Compound & Symmetry & Theory & Result & experiment \\
\hline
Co1 Li3 Ni2 O6 & #5 & r2SCAN & maximum on-site magnetic moment 1.62 Bohr magnetons; magnetic polarization J 0.00 T; energy of the lowest non-ferromagnetic order relative to the ferromagnetic state -3 meV per magnetic atom & - \\
F11 Mn3 Rb4 & #65 & r2SCAN+U & volume per atom 16.6 Å^3/atom & - \\
alpha-NaAlH4 & - & HSE06 & formation enthalpy -0.17 eV atom⁻¹ & formation enthalpy -113 kJ/mol \\
Cs1 Fe1 O2 & #64 & r2SCAN+U & calculated minimum vertical gap between the valence and conduction bands 3.34 eV & - \\
Li5 N1 O1 & #166 & HSE06 & calculated minimum vertical gap between the valence and conduction bands 3.85 eV & - \\
La2ScCl9 & P63 & HSE06 & formation enthalpy -2.46 eV atom⁻¹ & - \\
FeF3 & R32 & r2SCAN & magnetic moment per atom 0.00 μB/atom & - \\
F5 Pb1 Tl3 & #79 & r2SCAN+rVV10 & volume per atom 20.9 Å^3/atom & - \\